DFT results

AuGa$_{6}$Gd$_{2}$Si$_{4}$ (space group R$\bar{3}$m, no. 166) was studied in PBE+U, where its formation energy equals -0.27 eV/atom.

BC$_{3}$Mo$_{6}$ (space group Amm2, no. 38) was studied in GGA-PBEsol, where its formation energy equals 0.05 eV/atom.

Al$_{2}$BaO$_{12}$Pb$_{3}$Ta$_{2}$ (space group I4mm, no. 107) was studied in SevenNet-0 (machine-learned potential), where its formation energy equals -2.42 eV/atom.

Within GGA-PBE, ordered Ta$_{0.5}$Nb$_{0.5}$P (space group Pmm2, no. 25) (remark: doubtful: it includes the strain energy of another functional's geometry) is found to have a formation energy of -0.98 eV/atom.

Within revPBE, O$_{6}$SnSr$_{2}$Ti (space group I4/m, no. 87) (remark: doubtful: it includes the strain energy of another functional's geometry) is found to have a formation energy of -2.46 eV/atom.

2H-TaS2 (space group P63/mmc) was studied in PBE+D3(BJ), where its formation energy equals -1.17 eV/atom. Measurements on TaS2 (P63/mmc) find a formation enthalpy of -354 kJ/mol, or -1.223 eV/atom (powder, Kubaschewski's thermochemical tables).

Within GGA-PBEsol, O$_{2}$Ti (space group Fd$\bar{3}$m, no. 227) is found to have a formation energy of -2.99 eV/atom. Measurements on O2Ti (phase not stated) find a formation enthalpy of -944 kJ/mol (298 K).

Sb$_{8}$Te$_{9}$ (space group R$\bar{3}$m, no. 166) was studied in PBE+D3(BJ), where its formation energy equals -0.11 eV/atom.

Within GGA-PBEsol, ZrHf3Si4 (space group Pm) is found to have a formation energy of -0.95 eV/atom.

Within SevenNet-l3i5+D3(BJ) (machine-learned potential), ordered In$_{0.5}$Ga$_{0.5}$Te (space group P6$_{3}$mc, no. 186) is found to have a formation energy of -0.27 eV/atom.

Within r²SCAN, CN$_{4}$Nb$_{3}$Ta$_{2}$ (space group Amm2, no. 38) (remark: doubtful: it includes the strain energy of another functional's geometry) is found to have a formation energy of -1.13 eV/atom.

CrMn$_{3}$O$_{8}$ (space group C2/m, no. 12) was studied in GGA-PBE, where its formation energy equals -1.75 eV/atom.

AuCs$_{2}$I$_{6}$Sb (space group P4/mmm, no. 123) was studied in r²SCAN, where its formation energy equals -0.99 eV/atom.

Ga$_{2}$HgO$_{6}$Pb$_{2}$ (space group R$\bar{3}$m, no. 166) was studied in PBE+D3 (remark: doubtful: it includes the strain energy of another functional's geometry), where its formation energy equals -1.04 eV/atom.

Ni$_{5}$Pd$_{3}$Si$_{8}$ (space group Cm, no. 8) was studied in GGA-PBE, where its formation energy equals -0.48 eV/atom.

Within SevenNet-0 (machine-learned potential), AuLi$_{3}$O$_{3}$ (space group P4$_{2}$/mnm, no. 136) is found to have a formation energy of -1.39 eV/atom.

Within SCAN, O$_{6}$PbSrTiZr (space group F$\bar{4}$3m, no. 216) (remark: doubtful: it includes the strain energy of another functional's geometry) is found to have a formation energy of -3.12 eV/atom.

O$_{6}$PbRuSrZr (space group I$\bar{4}$, no. 82) was studied in MACE-MPA-0 (machine-learned potential), where its formation energy equals -2.26 eV/atom.

Within SevenNet-0 (machine-learned potential), Ba$_{2}$OS (space group P4/mmm, no. 123) is found to have a formation energy of -2.17 eV/atom.

BaCrF$_{4}$O (space group Fdd2, no. 43) was studied in PBE+U, where its formation energy equals -3.19 eV/atom.

SrScCuS3 (space group Cmcm) was studied in AM05, where its formation energy equals -1.70 eV/atom.

Within RPBE, NiAs-type MnSb (space group P63/mmc) (spins ferromagnetic) is found to have a formation energy of -0.09 eV/atom. In the lab, MnSb (hexagonal, P63/mmc) shows a formation enthalpy of -27.2 kJ/mol (298 K).

Within r²SCAN, GeSeSnTe (space group Pmm2, no. 25) (remark: doubtful: it includes the strain energy of another functional's geometry) is found to have a formation energy of -0.17 eV/atom.

ordered PbS$_{0.5}$Se$_{0.5}$ (space group R$\bar{3}$m, no. 166) was studied in GGA-PBE, where its formation energy equals -0.56 eV/atom.

huntite-type YFe3B4O12 (space group R32) was studied in PBE+U, where its formation energy equals -2.59 eV/atom.

ordered MgS$_{0.5}$Se$_{0.5}$ (space group Ima2, no. 46) was studied in PET-OMAD-S+D3(BJ) (machine-learned potential), where its formation energy equals -1.33 eV/atom.

BrNNb (space group P$\bar{3}$m1, no. 164) was studied in PBE+D3(BJ), where its formation energy equals -0.56 eV/atom.

BaCO$_{3}$ (space group Pnma, no. 62) was studied in PBEsol+D3 (remark: doubtful: it includes the strain energy of another functional's geometry), where its formation energy equals -2.34 eV/atom. Experiment gives BaCO3 (Pnma) a formation enthalpy of -1216.3 kJ/mol (witherite, 298 K).

Within GGA-PBE, As$_{2}$In$_{3}$P (space group P3m1, no. 156) is found to have a formation energy of -0.25 eV/atom.

Within GGA-PBE, K2PtSi2 (space group P-3m1) is found to have a formation energy of -0.03 eV/atom.

Within GGA-PBE, Ba7CaSn8O24 (space group Pm-3m) is found to have a formation energy of -2.14 eV/atom.

A15 AuV$_{3}$ was studied in r²SCAN (remark: doubtful: it includes the strain energy of another functional's geometry), where its formation energy equals -0.05 eV/atom.